First-principles data

formula	space group	case	method	remark	result	expt.
titanium dibromide (TiBr2)	P-3m1	-	r²SCAN+rVV10	-	average volume per atom 26.0 Å³/atom	-
Sr2Si5N8	Pmn21	on the r2SCAN structure	QSGW	-	theoretical electronic band gap 6.04 eV	optical gap = 4.4 eV (approximate, reflection spectrum)
AuCdCsS2	Cmme	-	PBE+D3	-	average volume per atom 27.8 Å³/atom	volume = 27.93 Å³/atom (diffraction)
beta-gallium oxide	-	-	HSEsol	-	theoretical electronic band gap 4.29 eV	band gap = 4.8 eV (β, 298 K)
B2 AuTm	-	-	revTPSS	-	average volume per atom 21.5 Å³/atom	volume = 21.80 Å³/atom (diffraction)
orthorhombic tin monosulfide	Pnma	-	PBE0	-	theoretical smallest direct gap 2.30 eV	smallest direct gap = 1.28 eV (orthorhombic puckered-layer (Pmcn), 300 K, polarized reflection/transmission)
bixbyite In2O3	Ia-3	-	DFT (PBEsol)	-	average volume per atom 13.1 Å³/atom	volume = 12.94 Å³/atom (diffraction)
CuCdSe2O6	P2_1/c	-	SCAN	-	average volume per atom 14.2 Å³/atom	volume = 14.13 Å³/atom (293 K, diffraction)
L12-ordered Pt3Co	-	-	BLYP	-	C33 259 GPa; C44 75.8 GPa; C66 75.8 GPa	C44 = 102 GPa (L12 ordered (Cu3Au type), single crystal, 300 K, inelastic neutron scattering)
Nb2SnC MAX phase	P63/mmc	-	DFT-LDA	-	ΔE_f -0.53 eV atom⁻¹	-
InNaTe2	I4/mcm	-	PBE+D3	-	ΔE_f -0.57 eV atom⁻¹	-
half-Heusler zirconium nickel tin	-	-	revPBE	-	isotropic shear modulus 70.6 GPa; tensile modulus (isotropic) 176 GPa; isotropic Poisson ratio ν 0.247; C11 222 GPa; C12 63.1 GPa; C13 63.1 GPa	shear modulus = 75.1 GPa (half-Heusler, isotropic polycrystal, printed as c44, RUS), Young's modulus = 187.7 GPa (half-Heusler, polycrystal, hot-pressed, RUS), Poisson's ratio = 0.249 (half-Heusler, polycrystal, hot-pressed)
scheelite strontium tungstate	I4_1/a	-	r²SCAN+D3	-	high-frequency dielectric constant 3.37	-
MnPb2O4	P-42_1c	-	PBE+D3	-	theoretical smallest direct gap 1.44 eV	-
Sn2LiAs2	R-3m	-	optB88-vdW	-	average volume per atom 24.1 Å³/atom	-
M-type hexaferrite BaFe12O19	-	-	DFT (PBE)	-	ΔE_f -1.38 eV atom⁻¹	-
Mg2Cu	Fddd	-	SCAN	-	cell parameter a 5.200 Å; b 8.941 Å; lattice parameter c 18.048 Å	a = 9.07 Å (oF48, on the paper's own axes)
iron pyroborate (Fe2B2O5)	P-1	-	RPBE	-	ΔE_f -1.59 eV atom⁻¹	-
oldhamite (calcium sulfide)	-	-	PBE0	-	cell parameter a 5.696 Å	a = 5.695 Å (powder, 298 K)
tetragonal sodium thiophosphate	-	-	r²SCAN+rVV10	-	highest Γ-point phonon frequency including LO-TO splitting 563 cm⁻¹	-
Al2Mn3Si3O12	Ia-3d	-	revPBE	-	site-resolved spin magnetic moment of Mn 4.28 μB	-
orthorhombic holmium orthoferrite	-	-	HSE06+D3	-	ΔE_f -2.85 eV atom⁻¹	formation enthalpy = -1364 kJ/mol, or -2.828 eV/atom (298.15 K, solid-state electrochemical cells and DSC)
orthorhombic palladium diselenide	Pbca	-	PBE+D3	the same as without the splitting, since it is a metal in PBE+D3	highest Γ-point phonon frequency including LO-TO splitting 210 cm⁻¹	-
In2Li2GeS6	Cc	-	r2SCAN meta-GGA	-	average volume per atom 23.0 Å³/atom	volume = 22.29 Å³/atom (296 K, diffraction)
bixbyite-type thulium(III) sulfide	-	-	rev-vdW-DF2	-	average volume per atom 24.2 Å³/atom	volume = 24.35 Å³/atom (diffraction)
stannite copper cobalt tin sulfide	-	-	vdW-DF-cx	-	site-resolved spin magnetic moment of Co 1.83 μB	-
BaKB5O9	P2_1/c	-	optB86b-vdW	-	average volume per atom 12.3 Å³/atom	volume = 12.29 Å³/atom (296 K, diffraction)
tetragonal triuranium silicide	-	-	SCAN	-	cell parameter a 5.890 Å; lattice parameter c 8.341 Å	a = 6.029, c = 8.687 Å (D0c type)
In	I4/mmm	-	LAK	-	cell parameter a 3.308 Å; lattice parameter c 5.316 Å	a = 3.253, c = 4.947 Å (In type, tI2, 298 K)
titanite (calcium titanium silicate)	C2/c	-	DFT-LDA	-	theoretical electronic band gap 3.14 eV	-
Mg3SrSiN4	I4_1/a	-	r2SCAN meta-GGA	-	theoretical smallest direct gap 3.52 eV	-
Dy4GaSbS9	Aea2	-	DFT (PBE)	-	ΔE_f -1.55 eV atom⁻¹	-